TmPO4 [I41/amd] / rev-vdW-DF2 / V/N: 11.6 Å3/atom; vs experiment: volume 11.62 Å³/atom (diffraction)
hexagonal LaBr3 [P63/m] / rev-vdW-DF2 / V/N: 30.7 Å3/atom; vs experiment: volume 30.98 Å³/atom (diffraction)